Simulation summary

Crystal  Symmetry  Case  observed  Functional  Remark  Result
rhombohedral CoWF6  R-3, no. 148  -  -  MVS  -  calculated band gap 0.00 eV
akimotoite (MgSiO3)  -  -  MgSiO3 (enstatite, Pbca): thermal conductivity 4.34 W/(m K) (293 K), thermal conductivity 4.47 W/(m K) (293 K), thermal conductivity 4.5 W/(m K) (298 K, average of literature measurements, mostly 20-35 C)  DFT (PBEsol)  -  lowest optical phonon at the zone centre (negative if imaginary) 282.6 cm⁻¹; mean lattice thermal conductivity at 300 K 23.69 W/(m K); lattice thermal conductivity across the c axis at 300 K 26.23 W/(m K); lattice thermal conductivity along the c axis at 300 K 18.63 W/(m K); mean lattice thermal conductivity at 300 K with a single isotope of each element 24.14 W/(m K)
orthorhombic Ga3AlPAs3  Amm2, no. 38  biaxially strained by +1.5% in the (001) plane  -  PBEsol+D3(BJ)  -  energy relative to the unstrained cell 3.505 meV/atom; mean in-plane stress, positive in tension 1.705 GPa
hexagonal ZrPtAl  P-62m, no. 189  -  -  vdW-DF3-opt1  -  volume 17.5 Å³/atom
LaScRhSi2  I-4m2  -  -  LAK  -  density of states within about 0.2 eV of the Fermi level 0.465 states/eV per atom
rhombohedral Ga3AlP2Sb2  R3m, no. 160  -1.2% [11-20] uniaxial strain  -  PET-OMAD-S (machine-learned potential)  -  energy relative to the unstrained cell 0.818 meV/atom; uniaxial stress, positive in tension -0.918 GPa
orthorhombic AgAlO2  -  -  volume 12.73 Å³/atom (diffraction)  mBEEF  -  volume 13.0 Å³/atom
tetragonal BAl2P2As  I-4m2, no. 119  -  -  PBEsol+D3(BJ)  -  volume 17.6 Å³/atom
KLiO  F-43m  -  -  DFT (PBEsol)  -  electron effective mass 0.45 m_e
monoclinic CuInAg  P21/m, no. 11  -  -  MACE-MPA-0 (machine-learned potential)  -  shear modulus (Hill average) 17.07 GPa; Young's modulus (Hill average) 47.68 GPa; Poisson's ratio (Hill average) 0.397; longitudinal speed of sound in a polycrystal 3.314 km/s; transverse speed of sound in a polycrystal 1.371 km/s; elastic Debye temperature 178.1 K
Sr2AgAuPSb  Cm  -  -  rev-vdW-DF2  -  energy of mixing from Sr2Ag2PSb and Sr2Au2PSb in the P-6m2 structure 2.306 meV/atom
hexagonal Cs2AgAuTe2  P-6m2, no. 187  +1% [0001] uniaxial strain  -  DFT (r2SCAN)  -  calculated band gap 0.00 eV
tetragonal LuInN2  I41/amd, no. 141  -  -  PET-OMAD-S+D3(BJ) (machine-learned potential)  -  shear modulus (Hill average) 122.0 GPa; Young's modulus (Hill average) 301.2 GPa; elastic constant C11 309.5 GPa; elastic constant C12 83.61 GPa; elastic constant C13 142.7 GPa; elastic constant C33 364.4 GPa
tetragonal RbK2CuSe2  I4/mmm, no. 139  -  -  DFT (PBEsol)  -  extinction coefficient at 193 nm 0.850; long-wavelength refractive index (mean over directions) 1.875
Ga4AlN2As3  R3m  +1% biaxial strain in the (0001) plane, other dimensions held  -  DFT (r2SCAN)  without LO-TO splitting  highest zone-center phonon 685 cm-1
w-BN  P63mc  +2.4% uniaxial strain along [11-20], other dimensions held  -  GFN1-xTB (tight binding)  -  energy relative to the unstrained cell 9.154 meV/atom; uniaxial stress, positive in tension 20.20 GPa
orthorhombic AlCoRhNi  Pmmm, no. 47  -  -  MS-PBEl  -  density of states within about 0.2 eV of the Fermi level 0.672 states/eV per atom; mean Fermi velocity 3.592 10⁵ m/s; spin polarisation near the Fermi level -40.12 %; largest spin moment on one atom 1.880 μB
orthorhombic Ti2CuZn  Cmmm, no. 65  -  -  AM05  -  magnetic moment 0.11 μB/atom
orthorhombic Sc2Se2Te  Immm, no. 71  -  -  WC  -  electron effective mass 0.55 m_e
tetragonal FeBi2  I4/mcm, no. 140  -  -  HISS  -  magnetic moment 1.05 μB/atom
Zr2Pt2GaSb  I-42d  +1.6% uniaxial strain along [110]  -  DFT (PBEsol)  -  volume 20.5 Å³/atom
MgZnSe2  R-3m  -  -  DFT-LDA  -  volume 19.1 Å³/atom
orthorhombic Ga2Al2As3Sb  Cmm2, no. 35  -  -  GFN1-xTB (tight binding)  without LO-TO splitting  highest zone-center phonon 335 cm-1
rhombohedral Li4SrSb2  R-3m, no. 166  -  -  DFT (PBEsol)  -  static dielectric constant 16.9
rhombohedral WSSe  R3m, no. 160  +1.5% biaxial strain in (0001), no Poisson relaxation  -  BEEF-vdW  -  energy relative to the unstrained cell 6.372 meV/atom; mean in-plane stress, positive in tension 3.260 GPa
monoclinic Ni5PtB6  Cm, no. 8  -  -  PET-OMat-S (machine-learned potential)  -  bulk modulus 188 GPa
AgInSe2  R-3m  -1.5% biaxial strain in the (11-20) plane  -  MACE-MPA-0 (machine-learned potential)  -  energy relative to the unstrained cell 2.953 meV/atom; mean in-plane stress, positive in tension -1.402 GPa
trigonal Sc2O2S  P-3m1, no. 164  -1.5% [0001] uniaxial strain  -  hybrid DFT (HSE06)  -  calculated band gap 3.37 eV
trigonal MgAs2O6  P-31m, no. 162  -0.8% [11-20] uniaxial strain  -  SevenNet-l3i5 (machine-learned potential)  without LO-TO splitting  highest zone-center phonon 697 cm-1
monoclinic Li3PTeSe3  Cm, no. 8  biaxially strained by +0.75% in the (100) plane  -  BLYP  -  energy relative to the unstrained cell 0.360 meV/atom; mean in-plane stress, positive in tension 0.338 GPa
α-PbO2-type SnO2  Pbcn  +2.4% biaxial strain in the (001) plane  SnO2 (Pbcn): band gap 3.74 eV (film, optical transmission)  hybrid DFT (HSE06)  -  calculated smallest direct gap 2.814 eV
HfCu4Zn  F-43m  -  -  MACE-MPA-0 (machine-learned potential)  -  lowest optical phonon at the zone centre (negative if imaginary) 83.65 cm⁻¹